First-principles data

Li4Pd2SiAs [P-4m2]
functional: DFT-r2SCAN
ρ$_{calc}$: 5.33 g/cm³
energy relative to competing phases: 134 meV atom⁻¹
cohesive energy E$_{c}$: 3.37 eV atom⁻¹
Fermi-level density of states: 0.32 per eV per atom

ScAgZnAsP [P3m1]
functional: DFT-PBE
E$_{f}$: -0.57 eV atom⁻¹

InCsBr$_{3}$ [#225], gap: G0W0
functional: the Bethe-Salpeter equation (on r2SCAN's bands, from G0W0's gap)
theoretical first bright exciton energy (based on the G0W0 gap): 2.31 eV

Ba2CaCl6 [P-62m]
functional: r2SCAN+rVV10
E$_{f}$: -2.94 eV atom⁻¹

GaCuSi$_{2}$As$_{4}$ [#121]
functional: DFT-r2SCAN
total magnetic moment per atom: 0.00 μ_B/atom

GeBr$_{2}$ [#58]
functional: optB86b-vdW
ρ$_{calc}$: 4.38 g/cm³

Rb2LiPO4 [#216]
functional: DFT-r2SCAN
ρ$_{calc}$: 3.73 g/cm³
energy relative to competing phases: 42 meV atom⁻¹
cohesive energy E$_{c}$: 4.64 eV atom⁻¹

Pb2SiSe4 [P2/c]
functional: DFT-r2SCAN
E$_{f}$: -0.56 eV atom⁻¹

zinc-blende ZnSe
functional: PBEsol, at 300 K with vibrations
vibrationally corrected PBEsol equilibrium volume at room temperature: 22.53 Å^3/atom
measured: volume 22.55 Å³/atom (diffraction)

Mn$_{2}$KAsS [#107]
functional: DFT-HSE06
theoretical E$_{g}$ (direct): 1.89 eV

BaSb$_{2}$O$_{4}$ [#12]
functional: DFT-r2SCAN
ρ$_{calc}$: 4.88 g/cm³
cohesive energy E$_{c}$: 4.63 eV atom⁻¹

TaCsB$_{2}$O$_{6}$ [#31]
functional: DFT-r2SCAN
E$_{f}$: -2.79 eV atom⁻¹

ScAs [#194]
functional: phonons alone in PBEsol, at 300 K
electron mean free path λ (300 K): 21.2 nm

Na$_{2}$H$_{4}$O$_{6}$ [#12]
functional: r2SCAN, on the structure from HSE06, of the electrons alone, at long wavelengths
index of refraction computed with r²SCAN: 1.392
r²SCAN-calculated refractive index anisotropy Δn: 0.032

OsW [#62]
functional: DFT-r2SCAN
E$_{f}$: 0.11 eV atom⁻¹

KCsAs$_{3}$ [#69]
functional: DFT-r2SCAN
E$_{f}$: -0.56 eV atom⁻¹

GaHf$_{2}$ [#140]
functional: DFT-PBEsol
electrical resistivity of a square nanowire 8 nm wide at room temperature: 26.6 μΩ-cm

CuKO [#63]
functional: a calculation of effective masses (r2SCAN on HSE06's structure, without spin-orbit coupling)
remark: or more
effective hole mass m$_{h}$* along the direction of largest mass: 50 m0

Al$_{2}$Ba$_{2}$GeSi [#44]
functional: PBEsol with the coupling to phonons
Sommerfeld coefficient: 15.09 mJ/(mol K²)

SnCs$_{2}$O$_{2}$ [#19]
functional: r2SCAN+rVV10
total magnetic moment per atom: 0.00 μ_B/atom

cubic GeTe [Fm-3m]
functional: optB86b-vdW
cell volume per atom: 26.6 Å^3/atom
measured: volume 27.16 Å³/atom (diffraction)

Ti3CO [R3m]
functional: DFT-r2SCAN
ρ$_{calc}$: 4.96 g/cm³
energy relative to competing phases: 49 meV atom⁻¹
cohesive energy E$_{c}$: 6.49 eV atom⁻¹
Fermi-level density of states: 0.40 per eV per atom

LiBeSb [P63mc]
functional: r2SCAN+rVV10, without spin-orbit coupling, averaged at 300 K
average hole effective mass: 0.23 m0

SnKCl$_{3}$ [#148]
functional: r2SCAN+rVV10
ρ$_{calc}$: 2.72 g/cm³
energy relative to competing phases: 26 meV atom⁻¹
cohesive energy E$_{c}$: 3.31 eV atom⁻¹